Simulation summary

1. BiLiMg (F-43m): PBEsol+SOC enthalpy of formation -0.28 eV atom⁻¹
2. AlCuAg (C2/m): r2SCAN volume 14.6 A^3/atom
3. GaN (P6_3/mmc), on the lattice of AlN: PBE (remark: doubtful) lowest zone-center optical phonon frequency (negative if imaginary) 182.6 1/cm
4. Ti3HfN4 (C2/m), +4.5% biaxial strain in the (001) plane: LDA (VWN) DOS within ~0.2 eV of E_F 0.473 states/eV per atom
5. Sc2Sb2Se3Te3 (Cm): r2SCAN+rVV10 (remark: doubtful) electron band mass 1.13 m_e
6. In2SeS (P-6m2), -1% biaxial strain in the (0001) plane: r2SCAN+D3(BJ) a-axis length 3.906 Å, unit cell dimension c 16.75 Å, density ρ 5.111 g/cm3, ⟨d_NN⟩ 2.573 Å, minimum first-shell distance around Se 2.617 Å, largest Se–ligand distance in the first coordination shell 2.617 Å
7. SiGe (Cm), -1.6% biaxial strain in the (010) plane: MACE-MPA-0 (machine-learned potential) lowest zone-center optical phonon frequency (negative if imaginary) 98.30 1/cm
8. Ti2SrBaO6 (P4mm), -1.5% biaxial strain in the (001) plane: PBEsol (remark: doubtful) electron band mass 0.57 m_e
9. Sn2SiGeO8 (Immm), +1% biaxial strain in the (001) plane: MACE-MPA-0 (machine-learned potential) E_strain 3.899 meV/atom, mean in-plane stress (negative in compression) 5.729 GPa
10. Ba2LaRuO6 (R-3), at 10 GPa: WC magnetization M 0.30 μ_B/atom
11. rutile TiO2 (P4_2/mnm), -0.5% biaxial strain in the (001) plane: r2SCAN E_strain 0.633 meV/atom, mean in-plane stress (negative in compression) -1.956 GPa
12. Al3Ni2Co (P4/mmm), +2.25% shear strain between [100] and [001]: MEAM (force field) (remark: doubtful: it relaxed to a cell whose proportions differ from the given one's by over 8%) E_strain 2.267 meV/atom, shear stress 2.707 GPa
13. FeNi3 (C2/m), +0.5% biaxial strain in the (001) plane: EAM (force field) volume 11.1 A^3/atom [expt.: unstrained FeNi3 (Pm-3m): volume = 11.14 Å³/atom (diffraction)]
14. GaAl2Sb2As (P3m1): PBE+D3(BJ) enthalpy of formation -0.15 eV atom⁻¹
15. GaInSe2 (P3m1), +0.75% biaxial strain in the (0001) plane: PBE+D3(BJ) orientationally averaged effective hole mass (harmonic average) 0.125 m_e, E_strain 0.712 meV/atom, mean in-plane stress (negative in compression) 0.663 GPa
16. AlInN2 (P3m1), +1% biaxial strain in the (0001) plane: LAK volume 13.4 A^3/atom
17. TiNbPb2O6 (P4mm): MACE-MPA-0 (machine-learned potential) (remark: without LO-TO splitting) maximum zone-center phonon frequency (no LO-TO splitting) 601 1/cm
18. TiPbBa2O6 (Pmm2), -3.6% uniaxial strain along [100], other dimensions held: revTPSS (remark: doubtful) orientationally averaged effective hole mass (harmonic average) 2.069 m_e
19. AlIn2As2Sb (P3m1): PBEsol enthalpy of formation -0.15 eV atom⁻¹
20. ScGaO3 (R-3c): PBE electron band mass 0.40 m_e
21. Sn5Ge11 (P3m1), at 1 GPa: r2SCAN a-axis length 4.189 Å, unit cell dimension c 27.50 Å, density ρ 5.532 g/cm3, ⟨d_NN⟩ 2.514 Å, minimum first-shell distance around Sn 2.594 Å, largest Sn–ligand distance in the first coordination shell 2.824 Å
22. KNiPO4 (Pna21): PBE+U volume 14.6 A^3/atom [expt.: volume = 14.12 Å³/atom (diffraction)]
23. GaIn5P6 (Pm), -1.5% uniaxial strain along [010]: LDA E_strain 1.684 meV/atom, σ_uniaxial (tensile > 0) -1.486 GPa
24. SnPtS4 (C2/m), -1% biaxial strain in the (100) plane: MACE-MPA-0+D3(BJ) (machine-learned potential) volume 20.6 A^3/atom